DFT results

2H-SiC (space group P63mc), +0.75% biaxial strain in the (0001) plane by non-SCC DFTB (tight binding) (remark: without LO-TO splitting) -> highest zone-center phonon 768 cm-1 [expt.: unstrained SiC (3C (zinc blende), F-43m): highest zone-centre phonon 797.5 cm⁻¹ (292 K, FTIR reflectance)]
wurtzite InP by WC (remark: without LO-TO splitting) -> highest zone-center phonon 329 cm-1 [expt.: InP (zinc blende, F-43m): highest zone-centre phonon 305 cm⁻¹ (single crystal, 300 K, Raman scattering)]
PdGe (space group P63/mmc) by PET-OMAD-S (machine-learned potential) (remark: without LO-TO splitting) -> highest zone-center phonon 221 cm-1
GaCuO2 (space group Pna21), (100)-plane biaxial strain: -0.5% by DFT (PBEsol) (remark: without LO-TO splitting) -> highest zone-center phonon 681 cm-1 [expt.: unstrained GaCuO2 (rhombohedral delafossite, R-3m): highest zone-centre phonon 729 cm⁻¹ (Raman spectroscopy)]
In5AlP6 (space group Cm) by MACE-MPA-0 (machine-learned potential) (remark: without LO-TO splitting) -> highest zone-center phonon 388 cm-1
NiIrGeSi (space group Pmn21) by SevenNet-l3i5 (machine-learned potential) (remark: without LO-TO splitting) -> highest zone-center phonon 309 cm-1
CuThAgS3 (space group Cmcm) by SevenNet-0 (machine-learned potential) (remark: without LO-TO splitting) -> highest zone-center phonon 299 cm-1
Sc2Ca2CAs2 (space group P-6m2) by DFT (PBEsol) (remark: without LO-TO splitting) -> highest zone-center phonon 385 cm-1
GeSe, sheet, both in-plane lattice constants changed by -3% by PET-OMat-S (machine-learned potential) (remark: doubtful: it relaxed to a cell whose proportions differ from the given one's by over 8%; without LO-TO splitting) -> highest zone-center phonon 224 cm-1
O3-NaCrO2 (space group R-3m), -3% uniaxial strain along [1-100], other dimensions held by DFT (PBEsol) (remark: not the ground state; without LO-TO splitting) -> highest zone-center phonon 569 cm-1
Sn2GeSi5 (space group Pmm2) by DFT (PBE) (remark: without LO-TO splitting) -> highest zone-center phonon 464 cm-1
ScInN2 (space group P4/mmm), on the lattice of ScGaN2 by DFT (PBEsol) (remark: without LO-TO splitting) -> highest zone-center phonon 631 cm-1
SnSi4C5 (space group I-4) by DFT (PBEsol) (remark: without LO-TO splitting) -> highest zone-center phonon 816 cm-1
LiAu (space group Pm-3m), lattice parameters set to PdLi values by optB86b-vdW (remark: without LO-TO splitting) -> highest zone-center phonon 422 cm-1
delafossite CuAlO2 (space group R-3m) by optB88-vdW (remark: without LO-TO splitting) -> highest zone-center phonon 728 cm-1 [expt.: highest zone-centre phonon 767.2 cm⁻¹ (rhombohedral delafossite, Raman spectroscopy)]
ZnS (space group F-43m), lattice parameters set to ZnSe values by r2SCAN meta-GGA (remark: without LO-TO splitting) -> highest zone-center phonon 201 cm-1 [expt.: unstrained ZnS (F-43m): highest zone-centre phonon 276.9 cm⁻¹ (inelastic neutron scattering at room temperature)]